trigonal BaNa2S2 (P-3m1)
functional: PET-OMAD-S+D3(BJ) (machine-learned potential)
remark: without LO-TO splitting
top zone-centre optical mode: 228 cm^-1

L12 Fe3Ni
functional: PBE
remark: doubtful
⟨vF⟩: 2.548 10⁵ m/s

Al2B2N3P (P3m1)
functional: PET-OMat-S (machine-learned potential)
remark: without LO-TO splitting
top zone-centre optical mode: 1068 cm^-1

BiTaC2 (P3m1)
functional: r²SCAN
calculated electronic band gap: 0.0 eV

PtCuAl4 (P4/mmm)
functional: vdW-DF-cx
remark: doubtful: the k-mesh, or the interpolation on it, may be too coarse
density of states within about 0.2 eV of the Fermi energy: 0.362 states/eV per atom

monoclinic ordered NiSi0.25Ge0.75 (Pm)
functional: MACE-MPA-0 (machine-learned potential)
average volume per atom: 13 Å³ per atom

rock-salt LaTe
functional: PET-OMAD-S (machine-learned potential)
formation enthalpy: -1.4 eV per atom
measured: formation enthalpy = -1.447 eV/atom (298 K, Knudsen effusion mass spectrometry)

trigonal ordered W0.5Mo0.5S0.5Te1.5 (P3m1), uniaxial strain ε = +1% along [1-100]
functional: rVV10
remark: without LO-TO splitting
top zone-centre optical mode: 358 cm^-1

tetragonal Fe4CoO5 (I4/mmm)
functional: PBEsol
density of states within about 0.2 eV of the Fermi energy: 0.656 states/eV per atom
spin polarisation near the Fermi level: -97.20 %
maximum local spin moment: 3.471 μB

trigonal InSc5N5Sb (P3m1)
functional: LDA
remark: doubtful: it includes the strain energy of another functional's geometry
formation enthalpy: -1.4 eV per atom

trigonal Cd2MgS3 (P3m1)
functional: HSE06@PBE
calculated electronic band gap: 2.5 eV

rhombohedral Bi5Sb3 (R3m)
functional: LDA
bulk modulus B: 45 GPa

KFe2As2 (I4/mmm)
functional: SCAN
remark: doubtful: it relaxed to a cell whose proportions differ from the given one's by over 8%
density of states within about 0.2 eV of the Fermi energy: 0.431 states/eV per atom
spin polarisation near the Fermi level: 39.69 %
maximum local spin moment: 1.838 μB

aluminate sodalite Cd4Al6O12S
functional: PW91
electron effective mass m*: 0.38 m₀

orthorhombic PtAl7 (Pmmm)
functional: PBEsol
average volume per atom: 16 Å³ per atom

In5AlN2Sb4 (P3m1)
functional: PBE
calculated electronic band gap: 0.0 eV

orthorhombic Ni3Au2Cd3 (Pmmm)
functional: PET-OMAD-S (machine-learned potential)
softest optical mode frequency at q = 0 (negative if unstable): 60.96 cm^-1

ScAlO3 perovskite, uniaxial strain ε = -3% along [001]
functional: PBEsol
longest Al bond length in the first coordination shell: 1.928 Å
mean ε_trans: 0.858 %

PtNiGeSi (Pmn21)
functional: PBEsol
longest Ni bond length in the first coordination shell: 3.012 Å

trigonal CrFeP2 (P-3m1)
functional: optB88-vdW
remark: doubtful: it includes the strain energy of another functional's geometry
formation enthalpy: -0.4 eV per atom

trigonal ordered Ge0.75Si0.25 (P3m1), (0001) biaxial strain, ε∥ = +1.5%, ε⊥ = 0
functional: PBEsol
softest optical mode frequency at q = 0 (negative if unstable): 49.88 cm^-1

cubic ThB12 (Fm-3m), under 10 GPa
functional: PBEsol
density of states within about 0.4 eV of the Fermi energy: 0.125 states/eV per atom

Hg2SSe (P63mc)
functional: r²SCAN
softest optical mode frequency at q = 0 (negative if unstable): 14.45 cm^-1

Co3Cu (P-3m1), -0.75% biaxial strain in the (11-20) plane
functional: MEAM (force field)
strain energy: 1.244 meV atom⁻¹
half-trace of the in-plane stress tensor (compression negative): -2.376 GPa

PtSn4-type IrSn4
functional: PBEsol
average volume per atom: 23 Å³ per atom
measured: IrSn4 (I41/acd): volume = 22.66 Å³/atom (diffraction)

orthorhombic Ta2NbSi6 (C222)
functional: optB86b-vdW
remark: doubtful: it includes the strain energy of another functional's geometry
formation enthalpy: -0.5 eV per atom

GeSiO4 (P-6m2)
functional: PBE0
calculated lowest direct bandgap: 7.002 eV

orthorhombic ordered Ga0.5In0.5As0.5Sb0.5 (Pmm2), uniaxial strain ε = +2% along [010]
functional: PBE
remark: without LO-TO splitting
top zone-centre optical mode: 210 cm^-1

monoclinic ordered Ge0.75Si0.25O2 (C2), (001) in-plane biaxial strain of +1%
functional: r²SCAN
longest Si bond length in the first coordination shell: 1.622 Å
(001) out-of-plane strain: -0.272 %

tetragonal KLaGeO4 (P4/nmm)
functional: r²SCAN
formation enthalpy: -2.6 eV per atom

rhombohedral In4C3 (R-3m)
functional: PBE
density of states within about 0.2 eV of the Fermi energy: 0.041 states/eV per atom

rhombohedral MnVO3 (R-3)
functional: PBEsol+U
net magnetization: 0.8 μB per atom